First-principles data

Within HSE06, monoclinic Mg$_2$Ni$_2$Si$_3$ (C2/m) (ε_[100] = +2%, uniaxial) is found to have a N(E) within ~0.2 eV of E$_F$ of 0.226 states/eV per atom.

Within OFR2, hexagonal Ca$_2$PdCuP$_2$ (P$\bar{6}$m2) is found to have a formation energy per atom of -0.99 eV/atom.

MgPbZn2Se2S2 (Cm) was studied in HSE06 (remark: without LO-TO splitting), where its top zone-centre optical mode equals 318 1/cm.

Within LDA, TiPdAu (I4mm) (-1% uniaxial strain along [110]) is found to have a calculated E$_{gap}$ of 0.00 eV.

cubic WGaF$_6$ (F$\bar{4}$3m) was studied in PBEsol, where its V/N equals 17.4 A^3/atom.

orthorhombic Al$_2$PN (Amm2) was studied in rev-vdW-DF2 (remark: without LO-TO splitting), where its top zone-centre optical mode equals 711 1/cm.

triclinic C$_{18}$H$_{14}$O$_2$Se$_2$ (P$\bar{1}$) (under biaxial strain of +0.75% in the (010) plane) was studied in DD-r2SCANH (remark: doubtful: the k-mesh, or the interpolation on it, may be too coarse), where its calculated lowest direct band-gap energy E$_{dir}$ equals 1.634 eV.

Within WC, CaTaNO2 (I4/mcm) is found to have a V/N of 12.1 A^3/atom.

Within LDA, C26H12S8 (P-1) (at 2 GPa) is found to have a calculated lowest direct band-gap energy E$_{dir}$ of 1.101 eV.

Within rev-vdW-DF2, Pb2AlTaO6 (R-3) is found to have a formation energy per atom of -2.39 eV/atom.

Within HSE06, trigonal Mo$_2$WSi$_3$C$_6$ (P3m1) is found to have a calculated E$_{gap}$ of 0.00 eV.

Mo4Rh8Co3Ni (Cm) was studied in PBEsol, where its length of lattice vector a equals 10.64 Å, its lattice parameter b equals 8.457 Å, its c-axis length equals 5.359 Å, its calculated density equals 11.48 g/cm^3, its mean nearest-neighbor separation equals 2.597 Å and its conventional unit-cell parameter β equals 120.1 deg.

Within HSE06, Fe3Co2PdNi6 (Pmm2) is found to have a magnetization M of 1.53 μB per atom.

Within GLLB-SC, trigonal In$_2$Al$_4$As$_3$P$_3$ (P3m1) (under biaxial strain of +1.5% in the (0001) plane) is found to have a calculated E$_{gap}$ of 1.86 eV.

trigonal Cs$_2$Li$_4$UO$_6$ (P$\bar{3}$m1) was studied in HSE06, where its V/N equals 14.7 A^3/atom.

Kr (P63/mmc) was studied in TM (remark: doubtful: it includes the strain energy of another functional's geometry), where its total energy with respect to the face-centered cubic phase equals 2.26 meV per atom.

Within r²SCAN, tetragonal Cl3 Rb1 Sr1 (No. 127) (remark: doubtful) is found to have a reciprocal of the direction-averaged inverse hole effective mass of 1.792 m₀.

Within WC, cubic ZrPdAuIn (F$\bar{4}$3m) is found to have a N(E) within ~0.2 eV of E$_F$ of 0.449 states/eV per atom and a ⟨v$_F$⟩ of 5.763 10⁵ m/s.

La2FeCuGe2 (P-6m2) was studied in PET-OMat-S (machine-learned potential), where its polycrystalline shear modulus in the Voigt-Reuss-Hill approximation equals 34.21 GPa, its E$_{Hill}$ equals 87.96 GPa, its c$_{11}$ equals 123.7 GPa, its c$_{12}$ equals 51.55 GPa, its c$_{13}$ equals 46.17 GPa and its c$_{33}$ equals 89.37 GPa.

rhombohedral SrOsF$_6$ (R$\bar{3}$m) was studied in LDA (remark: doubtful: it includes the strain energy of another functional's geometry), where its formation energy per atom equals -2.67 eV/atom.

Within EAM (force field), alpha′-CoFe is found to have a V/N of 11.4 A^3/atom. In experiments on it, the volume is 11.66 Å³/atom (diffraction).

Within r²SCAN, orthorhombic MgNi$_2$O$_5$ (Cmcm) (without spin polarization) is found to have a calculated E$_{gap}$ of 0.00 eV.

tetragonal CoNi$_2$In$_3$ (P4/mmm) was studied in r²SCAN, where its V/N equals 15.2 A^3/atom.

tetragonal ordered Mg$_{0.25}$Zn$_{0.25}$Hg$_{0.5}$Te (I$\bar{4}$2m) was studied in TASK, where its calculated E$_{gap}$ equals 1.36 eV.

tetragonal Ti$_5$Ta$_4$Cu (P4/mmm) was studied in MACE-MPA-0 (machine-learned potential), where its c$_{44}$ equals 43.43 GPa and its Poisson's ratio ν$_H$ in the Hill approximation equals 0.442.

rhombohedral Au$_2$AsSe (R$\bar{3}$m) (in the unit cell of Au$_2$SbSe) was studied in HSE12s, where its N(E) within ~0.2 eV of E$_F$ equals 0.403 states/eV per atom and its ⟨v$_F$⟩ equals 7.769 10⁵ m/s.

Within r²SCAN, RbTlSc2Se4 (P-6m2) is found to have a formation energy per atom of -1.66 eV/atom.

trigonal ordered Rb$_{0.5}$Na$_{0.5}$PbBi (P3m1) was studied in PBEsol, where its polycrystalline shear modulus in the Voigt-Reuss-Hill approximation equals 9.19 GPa, its E$_{Hill}$ equals 23.88 GPa, its c$_{11}$ equals 35.24 GPa, its c$_{12}$ equals 17.69 GPa, its c$_{13}$ equals 14.25 GPa and its c$_{33}$ equals 22.08 GPa.

Within MACE-MPA-0 (machine-learned potential), trigonal CoAuCuSn$_3$ (P$\bar{3}$m1) is found to have a bulk modulus B of 87 GPa.

tetragonal PdAl$_8$ (I4/mmm) was studied in BLYP (remark: doubtful), where its N(E) within ~0.2 eV of E$_F$ equals 0.407 states/eV per atom.

Within HSE06, cubic Cs$_6$TeSO$_8$F$_2$ (F$\bar{4}$3m) (+3% equibiaxial strain in (111), other strain components zero) is found to have a calculated E$_{gap}$ of 4.02 eV.

alpha-PbO2-type SnO2 (Pbcn) was studied in PBEsol, where its V/N equals 12.0 A^3/atom. Experiment gives SnO2 (P42/mnm) a volume of 11.92 Å³/atom (diffraction).